DFT results

The (11-20) face of In3Ga2P3As2 (space group R3m, No. 160) (film thickness 6.1 Å) was studied in PBE+D3, where its computed VBM–CBM gap equals 0.50 eV. A 2D form of TaMoS4 was studied in optB88-vdW, where its computed VBM–CBM gap equals 0.00 eV. Within PBE, TaNbAs2O10 (space group P4mm) is found to have a computed VBM–CBM gap of 3.26 eV. 1T-TiSe2 was studied in rSCAN, where its computed VBM–CBM gap equals 0.00 eV. In the lab, it shows a band gap of 0.08 eV (1T, normal state (1x1x1), 300 K, ARPES). 2H-WS2 was studied in GLLB-SC, where its computed VBM–CBM gap equals 1.53 eV. In the lab, it shows a band gap of 1.3 eV (approximate). BaSrZr2O6 (space group P4/mmm) was studied in PBEsol, where its computed VBM–CBM gap equals 3.23 eV. Within r²SCAN, the (11-20) surface of In3Ga2P2As3 (space group R3m) (6.2 Å film) is found to have a computed VBM–CBM gap of 0.74 eV. Within PBE, the (10-11) face of Li2HfN2 (space group P-3m1, No. 164) (film thickness 10.0 Å) is found to have a computed VBM–CBM gap of 1.19 eV. A 2D form of 4H-SnS2 (space group P63mc, No. 186) (1 layer thick) was studied in HSE06@PBE, where its computed VBM–CBM gap equals 2.39 eV. Experimentally, bulk SnS2 (4-layer polytype, P63mc) has a band gap of 2.22 eV (optical absorption). Within PBEsol, MgZnO2 (space group P3m1) is found to have a computed VBM–CBM gap of 1.69 eV. Measurements on MgZnO2 (alloy, P63mc) find a band gap of 4.5 eV (film). The (1 0 0) face of CaPd2P2 (space group I4/mmm, No. 139) (film thickness 6.2 Å) was studied in PBEsol, where its computed VBM–CBM gap equals 0.00 eV. Measurements on bulk CaPd2P2 (ThCr2Si2 type, I4/mmm) find a band gap of 0 eV (a metal, no gap). A 2D form of Re3Se4Cl (space group P-1, No. 2) (1 layer thick) was studied in HSE06@PBE, where its computed VBM–CBM gap equals 1.82 eV. Measurements on bulk Re3Se4Cl (P-1) find a band gap of 1.58 eV (electronic gap, exfoliated multilayer flakes).